compound & space group & system & method & remark & result & experiment \\
\hline
ordered Cd$_{0.5}$Zn$_{0.5}$Te & Cm & (001) in-plane biaxial strain of +3% & DFT (PBEsol) & - & computed band gap 0.73 eV & - \\
NiSn$_8$Sb & C222 & - & DFT (PBE) & - & energy of formation 0.04 eV/atom & - \\
rhombohedral Sb & R-3m & -1% biaxial strain in the (0001) plane & DFT (PBEsol) & - & lowest optical phonon at the zone centre (negative if imaginary) 95.69 cm⁻¹ & - \\
rock-salt LaP & Fm$\bar{3}$m & - & DFT (PBE) & without LO-TO splitting & top optical phonon 151 cm-1 & - \\
beta-Si$_3$N$_4$ & - & +0.8% [0001] uniaxial strain & DFT (PBE) & - & computed smallest direct gap 4.331 eV & unstrained Si3N4 (Fd-3m): band gap 5.05 eV \\
Ta$_2$SbVO$_{10}$ & Pm & P = 20 GPa & GLLB-SC & - & computed smallest direct gap 2.681 eV & - \\
Ba2SrTi3O9 & Cmmm & - & DFT (PBEsol) & - & lattice constant a 5.591 Å; lattice constant b 16.75 Å; lattice constant c 3.950 Å; density 5.835 g/cm³; mean distance to the nearest neighbour 2.131 Å; shortest distance from Ti to its first shell of neighbours 1.961 Å & - \\
Ga$_7$P$_3$Sb$_4$ & R3m & - & PET-OMat-S (machine-learned potential) & - & energy of formation -0.19 eV/atom & - \\
W2Sn2SSe7 & P3m1 & - & r2SCAN meta-GGA & doubtful: it includes the strain energy of another functional's geometry & energy of formation -0.27 eV/atom & - \\
Ti$_3$Hg & Pm$\bar{3}$m & - & RPBE & - & volume 18.2 Å³/atom & volume 18.07 Å³/atom (diffraction) \\
Cu & Fm-3m & - & DFT (PBEsol) & - & volume 11.4 Å³/atom & volume 11.81 Å³/atom (diffraction) \\
AuVTe2 & P-3m1 & - & DFT-LDA & not the ground state & net moment 0.00 μB/atom & - \\
GaS & - & sheet, +3% biaxial strain in its plane & DFT-LDA & - & mean electron mass 0.19 m_e & - \\
AgF$_{6}$MnRb$_{2}$ & Fm$\bar{3}$m, no. 225 & under uniaxial strain of +0.8% in the [111] direction & vdW-DF-cx & - & net moment 0.40 μB/atom & - \\
Li$_2$PbHfSe$_4$ & Pmm2 & - & revPBE & doubtful: it includes the strain energy of another functional's geometry & energy of formation -0.98 eV/atom & - \\
YSc$_2$InN$_4$ & P2/m & +0.5% [001] uniaxial strain & DFT (PBE) & - & hole mass (harmonic mean over directions) 0.408 m_e; energy relative to the unstrained cell 0.265 meV/atom; uniaxial stress, positive in tension 1.450 GPa & - \\
ordered Al$_{0.5}$InGa$_{0.5}$O$_3$ & R3 & - & DFT (PBEsol) & - & energy of formation -2.00 eV/atom & - \\
Sn3GeO8 & C2/m & -2.4% uniaxial strain along [010] & DFT (PBEsol) & - & hole mass (harmonic mean over directions) 1.442 m_e; energy relative to the unstrained cell 7.080 meV/atom; uniaxial stress, positive in tension -8.180 GPa & - \\
SrZrN$_2$ & R$\bar{3}$m & - & DFT-LDA & without LO-TO splitting & top optical phonon 602 cm-1 & - \\
Sr2RuSnO6 & P4/mmm & at 2 GPa & SCAN & not the ground state & density of states within about 0.2 eV of the Fermi level 0.187 states/eV per atom & - \\
Ti$_2$CO & R$\bar{3}$m & (11$\bar{2}$0) in-plane biaxial strain of +1% & MACE-MPA-0 (machine-learned potential) & - & volume 10.3 Å³/atom & - \\
HfZrSe4 & P-4m2 & - & DFT (PBE) & doubtful: the gap is so narrow that the bands may be inverted & hole mass (harmonic mean over directions) 0.271 m_e & - \\
PdCoSe$_2$ & R$\bar{3}$m & (0001) in-plane biaxial strain of +2.4% & DFT (PBE) & - & density of states within about 0.2 eV of the Fermi level 0.939 states/eV per atom; mean Fermi velocity 2.377 10⁵ m/s; energy relative to the unstrained cell 7.044 meV/atom; mean in-plane stress, positive in tension 2.425 GPa & - \\
MoO$_2$ & - & two-dimensional crystal & SevenNet-l3i5 (machine-learned potential) & without LO-TO splitting & top optical phonon 720 cm-1 & - \\
ZrTi$_2$CoSi$_4$ & Pmm2 & - & DFT-LDA & - & density of states within about 0.2 eV of the Fermi level 0.557 states/eV per atom & - \\
Cs$_2$PbO$_3$ & Cmcm & - & DFT (PBEsol) & - & mean electron mass 0.44 m_e & - \\
IrHf2NbO8 & Cmm2 & - & MACE-MPA-0 (machine-learned potential) & - & lowest optical phonon at the zone centre (negative if imaginary) 65.32 cm⁻¹ & - \\
KCuVO$_3$ & C2/c & - & PBE+U & - & computed gap between filled and empty bands at the mesh's k-points, which can be wider than the band gap (0 if under 0.1 eV) 1.83 eV & - \\
Cd$_6$S$_2$SeTe$_3$ & Cm & - & DFT (PBE) & - & computed smallest direct gap 0.618 eV & - \\
AlNbO$_4$ & P$\bar{4}$m2 & - & PET-OMAD-S (machine-learned potential) & - & volume 9.8 Å³/atom & - \\
ordered AlAs$_{0.5}$Sb$_{0.5}$ & P$\bar{4}$m2 & - & WC & - & mean electron mass 0.13 m_e & - \\
ordered Ge$_{0.5}$Si$_{0.5}$O$_2$ & P6$_3$ & P = 9 GPa & r2SCAN meta-GGA & - & volume 14.2 Å³/atom & - \\